L12 FePt3 (Pm-3m), uniaxially strained by -1.5% along [110]
functional: HSE06
remark: not the ground state
volume: 15 Å^3/atom
observed: unstrained FePt3 (Pm-3m): volume = 14.42 Å³/atom (diffraction)

cubic AgSF6 (Fm-3m)
functional: MS1
E_f: -1.2 eV/atom

orthorhombic BaMg2O3 (Immm)
functional: PBEsol
remark: without LO-TO splitting
highest-frequency Γ mode without LO–TO splitting: 514 cm^-1

monoclinic GeSSe (Cc)
functional: HSE06
volume: 27 Å^3/atom

rhombohedral ZnSe (zinc monoselenide) (R3m)
functional: BLYP
volume: 25 Å^3/atom
observed: ZnSe (F-43m): volume = 22.55 Å³/atom (diffraction)

tetragonal Ag2WS4 (silver tetrathiotungstate) (I-42m)
functional: r2SCAN+rVV10
volume: 24 Å^3/atom

monoclinic Hg3SSe2 (C2/c)
functional: BEEF-vdW
calculated bandgap: 1.3 eV

monoclinic Ta2V4N3 (C2/m)
functional: HSE06
calculated bandgap: 0.0 eV

orthorhombic TaW2MoAs4 (Pmm2), same cell size and shape as TaW2MoP4
functional: r2SCAN
DOS within ~0.2 eV of EF: 0.437 states/eV per atom

tetragonal Li2ZnF4 (I4/mmm)
functional: PBEsol
effective mass of electrons: 0.65 mₑ

cubic TaTiFe4 (F-43m), same cell size and shape as HfTiFe4
functional: r2SCAN
remark: doubtful
net magnetization: 1.2 μB per atom

Nb8Ir (I4/mmm)
functional: SevenNet-l3i5 (machine-learned potential)
remark: without LO-TO splitting
highest-frequency Γ mode without LO–TO splitting: 189 cm^-1